Sn4In3Sc3 (Cmmm) by DFT-r2SCAN → volume 23 Å³/atom
UB4 (Pmmm) by DFT-PBE → net magnetic moment 0.0 μB/atom
KAlS2 (I-42d) by HSEsol → theoretical least direct gap 4.80 eV, density 2.20 g/cm³, energy above competing phases 53 meV/atom
BaNa3IO6 (C2) by DFT-r2SCAN (remark: the crystal is unstable) → energy to give off O2 1.35 eV per molecule
TlCs4SbCl12 (P4/mmm) by DFT-HSE06 → theoretical least direct gap 1.83 eV
CdY2O2Br4 (P21/m) by DFT-r2SCAN → density 4.91 g/cm³, energy above competing phases 18 meV/atom, cohesive energy 4.75 eV/atom
AlMgLa(110) slab (Imma) by DFT-r2SCAN → surface energy 1.0 J/m2
Fe2LaSrO6 (R-3) by DFT-r2SCAN → formation energy -2.5 eV/atom
arsenopyrite (iron sulfarsenide) by DFT-PBE → formation energy -0.5 eV/atom
LiYF4 (P4/nbm) by r²SCAN0 → volume 12 Å³/atom; vs observed: LiYF4 (I41/a): volume 11.93 Å³/atom (diffraction)
rhombohedral antimony(III) telluride (R-3m) by DFT-HSE06 → theoretical band gap 0.4 eV; vs observed: band gap 0.3 eV (300 K)
W3TaC4 (P-6m2) by DFT-r2SCAN → net magnetic moment 0.0 μB/atom
VMnKO4 (I-4) by r²SCAN+U → density 2.87 g/cm³, energy above competing phases 41 meV/atom
tetrapotassium pyrophosphate (K4P2O7) (C2) by DFT-r2SCAN → theoretical least direct gap 4.66 eV
Pb2AgSbSe4 (Cmmm) by r²SCAN+rVV10 → density 7.55 g/cm³, energy above competing phases 54 meV/atom, cohesive energy 3.27 eV/atom, states at Fermi level 0.03 per eV per atom
HgAgSbSe3 (Cmc21) by r²SCAN+rVV10 → density 7.06 g/cm³, cohesive energy 2.63 eV/atom
Ba5Bi2O9Cl2 (R32) by DFT-HSE06 → theoretical least direct gap 2.06 eV
TlSO2Cl (P21) by DFT-HSE06 → net magnetic moment 0.0 μB/atom
Sn2CsCl5 (I4/mcm) by r²SCAN+rVV10 → net magnetic moment 0.0 μB/atom
CoReTa2 (Fm-3m) by DFT-r2SCAN → largest atomic moment 1.64 μB, magnetisation 0.32 T, size of the spin polarisation at Fermi level 38 %, lead of parallel spins over the best other order 25 meV per magnetic atom
Fe4Na3O8 (C2) by DFT-r2SCAN → volume 14 Å³/atom
Mg2Er3 (I4/mmm), spin polarization neglected by DFT-PBE → formation energy 0.0 eV/atom
EuCs3Br3Cl2 (Pc) by DFT-PBE → largest atomic moment 6.83 μB, magnetisation 0.17 T, lead of parallel spins over the best other order 0.0 meV per magnetic atom
Ga2Hg5Br8 (P-1) by r²SCAN+rVV10 → formation energy -0.6 eV/atom